Simulation summary

## HgCdSTe [R3m, no. 160], +1% biaxial strain in the (0001) plane
SG4 results
remark: without LO-TO splitting
ω_max(Γ): 256 1/cm

## Ca₂FeO₃Br [P4/nmm, no. 129]
rVV10 results
remark: not the ground state; without LO-TO splitting
ω_max(Γ): 599 1/cm

## BaScGa₂O₆ [R3̄, no. 148]
MACE-MPA-0 (machine-learned potential) results
remark: without LO-TO splitting
ω_max(Γ): 513 1/cm

## PdAuSn₄ [P4/mmm, no. 123]
r2SCAN meta-GGA results
remark: without LO-TO splitting
ω_max(Γ): 148 1/cm

## Ba₂SrS₃ [P3̄m1, no. 164]
PBEsol+D3(BJ) results
remark: without LO-TO splitting
ω_max(Γ): 260 1/cm

## Sr₂GaP₂O₈F₂ [P2₁/c, no. 14], -0.75% biaxial strain in the (001) plane
DFT (PBEsol) results
remark: without LO-TO splitting
ω_max(Γ): 1050 1/cm

## 3C-silicon carbide [F4̄3m, no. 216], +2% biaxial strain in the (111) plane
AM05 results
remark: without LO-TO splitting
ω_max(Γ): 778 1/cm
experiment: unstrained SiC (3C (zinc blende), F-43m): highest zone-centre phonon = 797.5 cm⁻¹ (292 K, FTIR reflectance)

## Mg₂ZrTiPt₄Bi₄ [I4̄, no. 82]
SevenNet-l3i5 (machine-learned potential) results
remark: without LO-TO splitting
ω_max(Γ): 200 1/cm

## BaSrAu₄Sn₄ [P4mm, no. 99]
PET-OMat-S (machine-learned potential) results
remark: without LO-TO splitting
ω_max(Γ): 157 1/cm

## MgZn₃STe₃ [R3m, no. 160]
PET-OMat-S (machine-learned potential) results
remark: without LO-TO splitting
ω_max(Γ): 305 1/cm

## Pt₂Ni₂CoRu₃ [I4mm, no. 107]
SevenNet-0 (machine-learned potential) results
remark: without LO-TO splitting
ω_max(Γ): 245 1/cm

## WAu₃Ni [C2/c, no. 15]
PET-OMat-S (machine-learned potential) results
remark: without LO-TO splitting
ω_max(Γ): 192 1/cm

## VPt₃S₃Se₅ [P3m1, no. 156]
rVV10 results
remark: without LO-TO splitting
ω_max(Γ): 306 1/cm

## C6H6N2OS2 [P21], at 1 GPa
r²SCAN+D3(BJ) results
remark: without LO-TO splitting
ω_max(Γ): 3532 1/cm

## GdNiIn4Ge2 [R-3m]
MACE-MPA-0 (machine-learned potential) results
remark: without LO-TO splitting
ω_max(Γ): 178 1/cm

## Au6CdSb [Pmm2]
DFT (PBEsol) results
remark: without LO-TO splitting
ω_max(Γ): 147 1/cm

## Pd₃Sb₂Sn₃ [R3̄m, no. 166]
DFT (PBEsol) results
remark: without LO-TO splitting
ω_max(Γ): 218 1/cm

## Fe5CoPt6 [Immm]
PET-OMat-S (machine-learned potential) results
remark: without LO-TO splitting
ω_max(Γ): 241 1/cm

## In₅N₂Sb₃ [Imm2, no. 44]
PET-OMat-S (machine-learned potential) results
remark: doubtful: it relaxed to a cell whose proportions differ from the given one's by over 8%; without LO-TO splitting
ω_max(Γ): 521 1/cm

## ZrTiGe₂Se₂ [P4mm, no. 99]
DFT (PBEsol) results
remark: without LO-TO splitting
ω_max(Γ): 291 1/cm

## Cd5Mg3Se6Te2 [R3m]
PET-MAD-S 1.6 (machine-learned potential) results
remark: without LO-TO splitting
ω_max(Γ): 314 1/cm

## Pb₂CdSnTe₄ [P2/m, no. 10]
SevenNet-l3i5 (machine-learned potential) results
remark: without LO-TO splitting
ω_max(Γ): 110 1/cm

## TaW2BC [Pmc21]
DFT (PBEsol) results
remark: without LO-TO splitting
ω_max(Γ): 597 1/cm

## Sc₃Ag₂Si₄ [C2/m, no. 12]
SevenNet-l3i5 (machine-learned potential) results
remark: without LO-TO splitting
ω_max(Γ): 370 1/cm

## Li8Pb [I4/mmm]
DFT (PBEsol) results
remark: without LO-TO splitting
ω_max(Γ): 327 1/cm

## Sc4GaSeS2 [P2/m]
SevenNet-l3i5 (machine-learned potential) results
remark: without LO-TO splitting
ω_max(Γ): 310 1/cm

## HgCu₈ [I4/mmm, no. 139]
SevenNet-l3i5 (machine-learned potential) results
remark: without LO-TO splitting
ω_max(Γ): 218 1/cm

## molybdenum phosphide (MoP) [P6₃/mmc, no. 194]
r2SCAN meta-GGA results
remark: without LO-TO splitting
ω_max(Γ): 459 1/cm
experiment: MoP (P-6m2): highest zone-centre phonon = 409 cm⁻¹ (single crystal, Raman at room temperature)

## niccolite (nickel arsenide), +2.25% biaxial strain in the (0001) plane, other dimensions held
DFT-LDA results
remark: without LO-TO splitting
ω_max(Γ): 290 1/cm

## Ga7N2P2Sb3 [R3m]
PET-OMat-S (machine-learned potential) results
remark: without LO-TO splitting
ω_max(Γ): 562 1/cm

## In4NPAs2 [P3m1]
GFN1-xTB (tight binding) results
remark: without LO-TO splitting
ω_max(Γ): 420 1/cm

## V₂Fe₃Sn₃ [Pmmm, no. 47]
SevenNet-0 (machine-learned potential) results
remark: without LO-TO splitting
ω_max(Γ): 229 1/cm